Calculated properties

1. A-type Sc₂O₃, (0001) surface, 16.6 Å film: PW91 conduction band minimum below the vacuum level 3.2 eV
2. Si₃GeSn₂ (P3m1): rev-vdW-DF2 electronic DOS in a window of about ±0.2 eV centered on the Fermi energy 0.237 states/eV per atom
3. Ba₅SrO₆ (C2/m), Rb-on-Ba substitution (site 1 of 3), 1 in 10: DFT-HSE06 (remark: doubtful: the cells may be in different spin or electronic states, so their differences needn't come from the stated change) calculated largest E_g near the Fermi energy 3.365 eV, total spin magnetic moment of the cell 1 Bohr magnetons, maximum local spin moment 0.178 Bohr magnetons
4. CoP (Pnma), (001) surface, 13.7 Å film: DFT-PBE (remark: doubtful: it includes the strain energy of another functional's geometry) surface formation energy 1.7 J m⁻²
5. TiSi (Cmmm), (010) surface, 4.2 Å film: DFT-PBE average nearest-neighbor distance ⟨d_NN⟩ 2.629 angstrom, separation of the film's two opposite outermost atomic planes 2.096 angstrom, shortest interatomic contact 2.616 angstrom
6. ZnAl2 (P-3m1), (10-10) surface, 9.7 Å film: r²SCAN+D4 (remark: doubtful: it includes the strain energy of another functional's geometry) surface formation energy 1.1 J m⁻²
7. ordered MoS₁.₅Se₀.₅ (P3m1), neutral Se antisite on the Mo site (next to 3 S and 3 Se), 24-atom cell, from the pure elements: vdW-DF-C09 (remark: doubtful: it includes the strain energy of another functional's geometry) E_form 6.3 eV
8. ordered Si₀.₅Ge₁.₅N₂O (P1): DFT-PBE theoretical density 4.045 g/cm3, average nearest-neighbor distance ⟨d_NN⟩ 1.747 angstrom, unit-cell edge length a 5.106 angstrom, length of lattice vector b 5.477 angstrom, c 5.482 angstrom, mean separation ⟨d⟩ between silicon and its 4 closest neighbors 1.718 angstrom
9. Zn5S4Te (I-4m2), (100) surface, 5.9 Å film: PET-OMat-S (machine-learned potential) surface formation energy 0.4 J m⁻²
10. ScZr (P3m1): DFT-r2SCAN unit-cell edge length a 3.283 angstrom, c 25.80 angstrom
11. TiOCl (Pmmn): rVV10 mean atomic volume 16 A^3/atom [measured: volume = 17.14 Å³/atom (diffraction)]
12. Li (Fm-3m): MEAM (force field) mean atomic volume 21 A^3/atom [measured: volume = 21.35 Å³/atom (diffraction)]
13. ordered In₀.₅Ga₀.₅P₀.₇₅As₀.₂₅ (Cm): AM05 (remark: doubtful: it includes the strain energy of another functional's geometry) E_f -0.3 eV per atom
14. ZrPtS₂Se₂, nanosheet: DFT-PBEsol (remark: doubtful) conduction band minimum below the vacuum level 5.0 eV
15. dhcp La (P6₃/mmc), (0001) surface, 21.2 Å film: WC electronic DOS in a window of about ±0.2 eV centered on the Fermi energy 1.596 states/eV per atom
16. Al2Si2O7, (001) film, about 9 Å thick (on the ordered crystal's own axes), with In for the outermost Al: DFT-HSE06 calculated band gap 3.5 eV